When Ba2YCoO5 in P21/c is calculated with HSE06 hybrid DFT, the cell volume per atom is 16.6 Å3/atom.
When Hg5Se4S in R3m is calculated with r2SCAN meta-GGA, the cell volume per atom is 28.8 Å3/atom.
When CuSbS3 in P21/c is calculated with r2SCAN+rVV10, the cell volume per atom is 23.0 Å3/atom.
We ran r2SCAN meta-GGA on BiMg32Nb15O72 in P3 and found that its cell volume per atom is 10.8 Å3/atom.
When Y4In2N in I4/mmm is calculated with r2SCAN+rVV10, the cell volume per atom is 25.1 Å3/atom.
We ran r2SCAN meta-GGA on CaNi2Al5 in Immm and found that its cell volume per atom is 16.6 Å3/atom.
We ran r2SCAN meta-GGA on Ag2HgGeSe4 in I-42m and found that its cell volume per atom is 26.6 Å3/atom.
We ran r2SCAN meta-GGA on Nb2Mo3Ga3 in P63/mcm and found that its cell volume per atom is 15.9 Å3/atom.
When BaSr3O4 in Pm-3m is calculated with r2SCAN meta-GGA, the cell volume per atom is 18.3 Å3/atom.
We ran HSE06 hybrid DFT on Mg2Cr3O8 in P63mc and found that its cell volume per atom is 10.3 Å3/atom.
We ran r2SCAN meta-GGA on ScAsO3 in R3m and found that its cell volume per atom is 14.5 Å3/atom.
We ran r2SCAN+rVV10 on Sr6Ge2O in P21/c and found that its cell volume per atom is 31.1 Å3/atom.
We ran r2SCAN meta-GGA on Zr2PdSb3 in P-4m2 and found that its cell volume per atom is 22.5 Å3/atom.
We ran r2SCAN meta-GGA on ScInF6 in R-3 and found that its cell volume per atom is 15.3 Å3/atom.
When Fe7Ge in I4/mmm is calculated with r2SCAN meta-GGA, the cell volume per atom is 12.1 Å3/atom.
When GaTi4N3 in P63/mmc is calculated with r2SCAN meta-GGA, the cell volume per atom is 11.2 Å3/atom.
When WMo2 in Fmmm is calculated with r2SCAN meta-GGA, the cell volume per atom is 15.7 Å3/atom.
We ran r2SCAN meta-GGA on Sc3Ir2Cu in P-3m1 and found that its cell volume per atom is 16.7 Å3/atom.
We ran GGA-PBEsol on Sc3Mg4Al in P4mm and found that its cell volume per atom is 21.6 Å3/atom.
When Sc4O4Te3 in Amm2 is calculated with r2SCAN+rVV10, the cell volume per atom is 17.5 Å3/atom.
We ran r2SCAN meta-GGA on CuAlSeS in I212121 and found that its cell volume per atom is 19.9 Å3/atom.
When YCo2 (Fd-3m) is measured, the volume is 15.65 Å³/atom (diffraction). We ran r2SCAN meta-GGA on cubic Laves phase YCo2 and found that its cell volume per atom is 15.4 Å3/atom.
We ran r2SCAN meta-GGA on Ca2PbN2 in P42/mbc and found that its cell volume per atom is 17.9 Å3/atom.
When MgInGaTe4 in I-4 is calculated with HSE06+D3, the cell volume per atom is 31.6 Å3/atom.